- F6HgPt [R-3]: HSE06 computed least direct gap 3.96 eV
- PbV2O6 [C2/m]: HSE06 computed least direct gap 2.97 eV; vs measured: PbV2O6 (Pnma): band gap 2.6 eV
- Cs2I6Pd [I4/mmm]: HSE06 computed least direct gap 1.34 eV, computed band gap with spin-orbit coupling 0.84 eV
- H3LuO3 [P6_3]: r2SCAN+D4 computed least direct gap 4.90 eV
- Ba3O5Si [P-43m]: HSE06 computed least direct gap 4.43 eV, density 5.24 g/cm³, energy above competing phases 66 meV/atom
- Li2PbF6 [R-3]: HSE06 computed least direct gap 5.29 eV
- O2SeSm2 [P-3m1]: HSE06 (remark: 4f levels left out) computed least direct gap 3.53 eV
- CdPbSe4Tl2 [I222]: HSE06 computed least direct gap 0.25 eV
- BaCuFS [Cmcm]: r2SCANh computed least direct gap 2.12 eV, density 4.63 g/cm³; vs measured: BaCuFS (P4/nmm): band gap 3.2 eV (optical measurement)
- BF4Li [Cc]: r2SCAN computed least direct gap 9.14 eV
- HfMoO4(TeO3) [P3]: r2SCAN+rVV10 computed least direct gap 4.30 eV
- HfNa6O5 [I4mm]: HSE06 computed least direct gap 4.00 eV, density 4.15 g/cm³, energy above competing phases 13 meV/atom
- NaNdSe2 [P-3m1]: HSE06 (remark: 4f levels left out) computed least direct gap 3.05 eV
- Hg4I2Te [C2]: rev-vdW-DF2 computed least direct gap 1.17 eV
- HfO6Sr2Zr [P2_1/c]: r2SCAN computed least direct gap 4.54 eV
- celestite (O4SSr): r2SCAN+rVV10 computed least direct gap 7.07 eV